DFT results

* NaGaS2 (sodium gallium sulfide) (P-6m2, hexagonal): LDA V/N 23 A^3/atom
* zinc-blende GaSb: SevenNet-l3i5 (machine-learned potential) V/N 29 A^3/atom
* In3ScAl2N6 (indium scandium aluminum nitride) (P31m, trigonal), -1.6% uniaxial strain parallel to [11-20]: AM05 V/N 14 A^3/atom
* NbAl5 intermetallic (P6322, hexagonal), +1.6% uniaxial strain parallel to [0001]: PBE V/N 16 A^3/atom
* Cd5Al3 intermetallic (Amm2, orthorhombic), under biaxial strain of -1.5% in the (001) plane: PBEsol (remark: doubtful: the cells may differ in a second way, such as a distortion that only some of them made, so their differences needn't come from the stated change) V/N 20 A^3/atom
* antifluorite Rb2Se: r²SCAN V/N 44 A^3/atom [expt.: volume 42.97 Å³/atom (diffraction)]
* Pb2SeTe (P3m1): PBEsol V/N 38 A^3/atom
* CsCl-type MnV: r²SCAN V/N 12 A^3/atom [expt.: volume 12.19 Å³/atom (diffraction)]
* Fe7Co intermetallic (Im-3m, cubic), -3% uniaxial strain parallel to [110]: PBE V/N 11 A^3/atom
* Y2GeMoS8 (I-4m2), -2% biaxial strain in the (001) plane: PBEsol V/N 24 A^3/atom
* ordered GaP0.75Sb0.25 (Amm2, orthorhombic): PBE V/N 23 A^3/atom
* CaCO3 (Pnma, orthorhombic), under biaxial strain of +1.6% in the (001) plane: PBE V/N 13 A^3/atom [expt.: unstrained CaCO3 (Pnma): volume 11.35 Å³/atom (diffraction)]
* Ga2SbAs (P3m1): PBE+D3(BJ) V/N 26 A^3/atom
* NbW2MoSi8 (niobium tungsten molybdenum silicide) (Cmmm, orthorhombic): PBEsol V/N 14 A^3/atom
* TaMnP (tantalum manganese phosphide) (P4/nmm, tetragonal): PET-OMat-S (machine-learned potential) V/N 13 A^3/atom
* B2NAs (C2/m, monoclinic): GFN1-xTB (tight binding) (remark: doubtful: the cells may differ in a second way, such as a distortion that only some of them made, so their differences needn't come from the stated change) V/N 10 A^3/atom